DFT results

1. MnRhCoSi in F-43m: HSE06 hybrid DFT (remark: without LO-TO splitting) highest-frequency Γ mode without LO–TO splitting 285 cm-1
2. intermetallic Fe3Al2Pb in P-6m2, no. 187: GGA-PBEsol (remark: without LO-TO splitting) highest-frequency Γ mode without LO–TO splitting 356 cm-1
3. intermetallic Na2CuBi in Cmcm, no. 63: r2SCAN meta-GGA (remark: without LO-TO splitting) highest-frequency Γ mode without LO–TO splitting 223 cm-1
4. intermetallic HfTaV in Imma, no. 74: GGA-PBEsol (remark: without LO-TO splitting) highest-frequency Γ mode without LO–TO splitting 271 cm-1
5. TlCdRhBr6 in P312, on the lattice of TlCdRhCl6: HSE06 hybrid DFT (remark: without LO-TO splitting) highest-frequency Γ mode without LO–TO splitting 263 cm-1
6. intermetallic MgMoPt6 in P4/mmm, no. 123: GGA-PBEsol (remark: without LO-TO splitting) highest-frequency Γ mode without LO–TO splitting 286 cm-1
7. GdCuO2 in P63/mmc: PET-OMat-S (machine-learned potential) (remark: without LO-TO splitting) highest-frequency Γ mode without LO–TO splitting 698 cm-1
8. SrBiBO4 in C2/m, no. 12, using the BaBiBO4 cell parameters: GGA-PBEsol (remark: without LO-TO splitting) highest-frequency Γ mode without LO–TO splitting 1263 cm-1
9. scandium aluminum nitride ScAlN2 in P4/nmm, no. 129: GGA-PBEsol (remark: without LO-TO splitting) highest-frequency Γ mode without LO–TO splitting 774 cm-1
10. zinc oxide ZnO in P3m1, no. 156, (0001) plane strained biaxially by -2.4%: Tersoff (force field) (remark: without LO-TO splitting) highest-frequency Γ mode without LO–TO splitting 674 cm-1; vs lab value: ZnO (P63mc): highest zone-centre phonon 552 cm⁻¹ (the silent B1 mode, at 10 K, by inelastic neutron scattering, on a single crystal)
11. CoI3 in R-3: DFT-LDA (remark: without LO-TO splitting) highest-frequency Γ mode without LO–TO splitting 258 cm-1
12. niobium tantalum silicide NbTa3Si2 in Fmm2, no. 42: GGA-PBEsol (remark: without LO-TO splitting) highest-frequency Γ mode without LO–TO splitting 435 cm-1
13. hcp Fe in P63/mmc, +2.25% shear strain between [0001] and [1-100]: r2SCAN meta-GGA (remark: without LO-TO splitting) highest-frequency Γ mode without LO–TO splitting 339 cm-1
14. calcium zinc phosphide CaZnP in C2/m, no. 12: r2SCAN meta-GGA (remark: without LO-TO splitting) highest-frequency Γ mode without LO–TO splitting 288 cm-1
15. intermetallic TiWPtAl3 in Amm2, no. 38, -3% strain applied along the [010] axis: GGA-PBEsol (remark: without LO-TO splitting) highest-frequency Γ mode without LO–TO splitting 375 cm-1
16. cesium rubidium bismuth sulfide CsRbBi2S4 in C2, no. 5, +3.6% shear deformation between [100] and [010]: HSE06 hybrid DFT (remark: without LO-TO splitting) highest-frequency Γ mode without LO–TO splitting 316 cm-1
17. TiSeTe in P-3m1, no. 164, using the HfSeTe cell parameters: r2SCAN+D3(BJ) (remark: without LO-TO splitting) highest-frequency Γ mode without LO–TO splitting 257 cm-1
18. wolframite-type MgMoO4 in P2/c, at 2 GPa: GGA-PBEsol (remark: without LO-TO splitting) highest-frequency Γ mode without LO–TO splitting 894 cm-1
19. titanium nitride Ti4N3 in Cmmm, no. 65: HSE06 hybrid DFT (remark: without LO-TO splitting) highest-frequency Γ mode without LO–TO splitting 647 cm-1
20. barium hafnium zirconium oxide Ba3Hf2ZrO9 in Cmmm, no. 65: SevenNet-l3i5 (machine-learned potential) (remark: without LO-TO splitting) highest-frequency Γ mode without LO–TO splitting 735 cm-1
21. Zr3S5Te in P3m1, no. 156, +1.5% strain applied along the [11-20] axis: r2SCAN+D3(BJ) (remark: without LO-TO splitting) highest-frequency Γ mode without LO–TO splitting 338 cm-1
22. intermetallic Y2CuGa in Fm-3m, no. 225: PET-OMAD-S (machine-learned potential) (remark: without LO-TO splitting) highest-frequency Γ mode without LO–TO splitting 160 cm-1
23. molybdenum ruthenium silicide MoRu2Si in P4/mmm, no. 123: PET-MAD-S 1.6 (machine-learned potential) (remark: without LO-TO splitting) highest-frequency Γ mode without LO–TO splitting 357 cm-1
24. CuAu-ordered CuInS2, (001) plane strained biaxially by +0.5%: BEEF-vdW (remark: without LO-TO splitting) highest-frequency Γ mode without LO–TO splitting 279 cm-1; vs lab value: unstrained CuInS2 (I-42d): highest zone-centre phonon 328 cm⁻¹ (infrared spectroscopy)